Calculations on EuPd2Si2 [I4/mmm] with LAK yield a unit cell dimension a of 4.299 Å and a unit-cell edge length c of 9.975 Å. Experiment gives EuPd2Si2 (I4/mmm) a = 4.24, c = 9.863 Å (300 K, powder X-ray diffraction). With OFR2, we obtain for Bi4 Ge1 Te7 [P$\bar{3}$m1, No. 164] a calculated min. direct gap of 0.67 eV. In the lab, it shows a band gap of 0.17 eV (layered, alternating Bi2Te3 quintuple and GeBi2Te4 septuple layers, PbBi4Te7 type, single crystal, 23 K, ARPES).